formula & space group & case & measured & theory & remark & result \\
\hline
RuNiAg2Al6 & Amm2 & - & - & HSE06 & - & density of states N(E) averaged over approximately E$_F$ ± 0.2 eV 0.272 states/eV per atom \\
tetragonal Al$_4$Co$_5$Ti & P4/mmm, tetragonal & - & - & r²SCAN & doubtful & magnetization M 0.11 μB/atom \\
monoclinic TeAsI & C2, monoclinic & - & - & vdW-DF-cx & - & harmonic average of the effective mass of holes over crystal directions 0.607 m_0 \\
tetragonal PdMoTiTa & P4mm, tetragonal & - & - & PET-OMat-S (machine-learned potential) & - & average volume per atom 16.4 A^3/atom \\
orthorhombic CN & Pnnm, orthorhombic & - & - & PET-OMAD-S (machine-learned potential) & - & average volume per atom 6.2 A^3/atom \\
monoclinic KNaNb$_2$O$_6$ (KNN) & Cm, monoclinic & - & - & PBEsol & - & average volume per atom 12.6 A^3/atom \\
YHf4Mn5 & P4/mmm & - & - & r²SCAN & - & density of states N(E) averaged over approximately E$_F$ ± 0.2 eV 0.970 states/eV per atom; spin polarization around the Fermi energy -67.73 %; largest local magnetic moment (spin contribution) 3.163 μB \\
rhombohedral Mg$_3$CdS$_2$Te$_2$ & R3m, rhombohedral & - & - & r²SCAN & - & calculated density 3.714 g/cc; average nearest-neighbour interatomic distance 2.573 Å; a-axis length 4.295 Å; unit-cell parameter c 42.36 Å; average distance from the Mg site to its 4 nearest neighbors 2.601 Å \\
orthorhombic Ag$_2$SbAlSe$_4$ & Ama2, orthorhombic & - & - & MACE-MPA-0 (machine-learned potential) & without LO-TO splitting & highest phonon wavenumber at q = 0 (without LO–TO splitting) 374 1/cm \\
CdLa5S8 & I-4 & - & - & LDA & - & density of states N(E) averaged over approximately E$_F$ ± 0.4 eV 0.337 states/eV per atom \\
alpha-copper gallium oxide & - & - & volume 11.32 Å³/atom (diffraction) & HSE06 & - & average volume per atom 11.0 A^3/atom \\
trigonal In$_4$P$_2$AsSb & P3m1, trigonal & - & - & r²SCAN & - & Hill shear modulus 26.87 GPa; modulus of elasticity (Hill average) 69.68 GPa; elastic stiffness c11 94.07 GPa; elastic stiffness c12 43.06 GPa; elastic stiffness c13 31.09 GPa; elastic stiffness c33 115.7 GPa \\
orthorhombic VTa$_7$ & Pmmm, orthorhombic & (100) biaxial strain, ε = +1.6% & - & LDA & - & density of states N(E) averaged over approximately E$_F$ ± 0.2 eV 1.438 states/eV per atom \\
rhombohedral Cr$_4$V$_3$ & R-3, rhombohedral & - & - & AM05 & - & theoretical band-gap energy 0.00 eV \\
tetragonal ZrBi$_2$Ag$_2$O$_4$Se$_2$ & I4/mmm, tetragonal & (001) biaxial strain, ε = +1.5% & - & HSE06 & - & theoretical lowest direct band-gap energy E$_{dir}$ 1.726 eV; median photon energy hν for optical transitions 4.984 eV \\
monoclinic In$_2$PtPdLa$_2$N$_2$ & P2$_1$/m, monoclinic & - & - & PBEsol & - & theoretical band-gap energy 0.00 eV \\